Calculated properties

Li3SbO4 (P-43m) by DFT-PBE => volume per atom 20 Å³ per atom; vs experiment: Li3SbO4 (P2/c): volume 9.49 Å³/atom (293 K, diffraction)
CdZn₅O₆ (Cm, #8), (100) in-plane biaxial strain of +2.4% by PET-OMAD-S (machine-learned potential) => volume per atom 13 Å³ per atom
silver (Cmcm, #63) by EAM (force field) => volume per atom 18 Å³ per atom; vs experiment: Ag (Fm-3m): volume 16.87 Å³/atom (diffraction)
zinc-blende ZnSe (F-43m) by DFT-PBE => volume per atom 24 Å³ per atom; vs experiment: volume 22.55 Å³/atom (diffraction)
Cs2PtAuO6 (Fm-3m) by DFT-PBE => volume per atom 15 Å³ per atom
MgO (P4/mmm) by optB88-vdW => volume per atom 15 Å³ per atom; vs experiment: MgO (Fm-3m): volume 9.31 Å³/atom (296 K, diffraction)
zinc gallium telluride (Fmm2, #42) by PET-OMat-S (machine-learned potential) => volume per atom 32 Å³ per atom
Y₃CF₅ (P6̄2m, #189) by PET-MAD-S 1.6 (machine-learned potential) => volume per atom 14 Å³ per atom